formula  space group  system  method  remark  volume [Å³ per atom]  experiment
Zr₃S₂Se₂Te₂  P3m1  P3m1 order with 17% unlike pairs  rev-vdW-DF2  -  26  -
Pd₉HfSi₂  P4/mmm  -  DFT-LDA  -  14  -
GaInAs₂  R3̄m  -0.75% biaxial strain in the (11-20) plane  r2SCAN meta-GGA  -  21  -
MgHfPtZn  P42/mmc  -  PET-OMAD-S (machine-learned potential)  -  17  -
MgHg2ZnTe4  R3m  R3m order with 40% unlike pairs  HSE06 hybrid DFT  -  33  -
TaFeLaBaO₆  Cm  -  r2SCAN meta-GGA  -  13  -
AlCu₄  P2₁3  -1% biaxial strain in the (110) plane  DFT (PBEsol)  -  12  -
Ni3Sb4  C2/m  -  DFT (PBEsol)  -  18  -
Hg₂Cd₂S₃Se  Pm  -  DFT (PBEsol)  -  26  -
Bi₂O₂Se (bismuth oxyselenide)  I4/mmm  +0.75% uniaxial strain along [100]  LAK  -  20  unstrained Bi2O2Se (I4/mmm): volume = 18.49 Å³/atom (diffraction)
TiPd2In  P4/mmm  -  HSE06 hybrid DFT  -  17  -
Ag₂SrSeTe  P3m1  -1.5% biaxial strain in the (10-10) plane  rev-vdW-DF2  -  27  -
SnPbSe₂  P4/mmm  -  r2SCAN meta-GGA  -  28  -
AlTlAgLiS₄  I4̄  -  r2SCAN meta-GGA  -  22  -
L12 Ni3Sn  Pm-3m  -  MS-B86bl  -  13  volume = 13.03 Å³/atom (diffraction)
Ga₃In₃P₂As₄  P3m1  -  vdW-DF2  -  28  -
Sn2PtS6  C2/m  at 6 GPa  rVV10  -  20  -
Ag2SiTe3  Imm2  -0.75% uniaxial strain along [100]  PET-MAD-S 1.6 (machine-learned potential)  -  30  -
NiV2Ge2  C2/m  -  r2SCAN meta-GGA  -  14  -
WS₃ (tungsten trisulfide)  Pm3̄m  +0.5% uniaxial strain along [111]  DFT (PBEsol)  doubtful: the k-mesh, or the interpolation on it, may be too coarse  25  -
calcium metagermanate wollastonite  P1̄  +2.4% biaxial strain in the (001) plane  PET-OMAD-S (machine-learned potential)  -  15  unstrained CaGeO3 (P-1): volume = 14.31 Å³/atom (diffraction)
Ga₃FeSc₃Ge₂  P6̄2m  -2% biaxial strain in the (10-10) plane  SevenNet-l3i5 (machine-learned potential)  -  17  -
AuRhZr  I4mm  -  MACE-MPA-0 (machine-learned potential)  -  18  -
CoScBC  Pm  Pm order with 100% unlike pairs  r2SCAN meta-GGA  -  11  -